DFT-HSE06 run on BaSrSnO₄ (P4/nmm, no. 129) finished: bulk modulus calculated with the HSE06 hybrid functional = 116 GPa, shear modulus (HSE06) = 63 GPa, elastic modulus E at the HSE06 level = 160 GPa
DFT-HSE06 run on CsCoSnO₄ (Pmmn, no. 59) finished: bulk modulus calculated with the HSE06 hybrid functional = 81 GPa, shear modulus (HSE06) = 33 GPa, elastic modulus E at the HSE06 level = 87 GPa
DFT-HSE06 run on PbCdO3 (R-3) finished: bulk modulus calculated with the HSE06 hybrid functional = 133 GPa, shear modulus (HSE06) = 42 GPa, elastic modulus E at the HSE06 level = 113 GPa
DFT-HSE06 run on O3-NaCoO₂ finished: bulk modulus calculated with the HSE06 hybrid functional = 161 GPa, shear modulus (HSE06) = 107 GPa, elastic modulus E at the HSE06 level = 262 GPa
DFT-HSE06 run on CuGaSiSe₄ (I4̄, no. 82) finished: bulk modulus calculated with the HSE06 hybrid functional = 41 GPa, shear modulus (HSE06) = 26 GPa, elastic modulus E at the HSE06 level = 64 GPa
DFT-HSE06 run on LaOS (Cmce, no. 64) finished: bulk modulus calculated with the HSE06 hybrid functional = 93 GPa, shear modulus (HSE06) = 44 GPa, elastic modulus E at the HSE06 level = 113 GPa
DFT-HSE06 run on kesterite-type Cu₂ZnSiS₄ finished: bulk modulus calculated with the HSE06 hybrid functional = 79 GPa, shear modulus (HSE06) = 36 GPa, elastic modulus E at the HSE06 level = 94 GPa
DFT-HSE06 run on AlB4O6N (F-43m) finished: bulk modulus calculated with the HSE06 hybrid functional = 282 GPa, shear modulus (HSE06) = 210 GPa, elastic modulus E at the HSE06 level = 505 GPa
DFT-HSE06 run on SrB2O4 (C2) finished: bulk modulus calculated with the HSE06 hybrid functional = 72 GPa, shear modulus (HSE06) = 37 GPa, elastic modulus E at the HSE06 level = 95 GPa
DFT-HSE06 run on PbMgF6 (R-3) finished: bulk modulus calculated with the HSE06 hybrid functional = 17 GPa, shear modulus (HSE06) = 24 GPa, elastic modulus E at the HSE06 level = 50 GPa
DFT-HSE06 run on CoAlO3 (R3c) finished: bulk modulus calculated with the HSE06 hybrid functional = 269 GPa, shear modulus (HSE06) = 171 GPa, elastic modulus E at the HSE06 level = 424 GPa
DFT-HSE06 run on rhombohedral BaTiO₃ (R3m, no. 160) finished: bulk modulus calculated with the HSE06 hybrid functional = 110 GPa, shear modulus (HSE06) = 45 GPa, elastic modulus E at the HSE06 level = 119 GPa; vs measured: bulk modulus 124 GPa (rhombohedral perovskite, 175 K, high-pressure neutron powder diffraction); BaTiO3 (P4mm): shear modulus 38 GPa (ceramic, 298 K, about 99% dense, ultrasonic), Young's modulus 110 GPa (298 K, poled ceramic)
DFT-HSE06 run on Ba2BeBiN (P21/m) (remark: relaxed again into space group Cmcm, with a volume 11% larger than its try's) finished: bulk modulus calculated with the HSE06 hybrid functional = 22 GPa, shear modulus (HSE06) = 8 GPa, elastic modulus E at the HSE06 level = 21 GPa
HSE06+D3 run on graphite fluoride (CF) (P3̄m1, no. 164) finished: bulk modulus calculated with the HSE06 hybrid functional = 70 GPa, shear modulus (HSE06) = 52 GPa, elastic modulus E at the HSE06 level = 125 GPa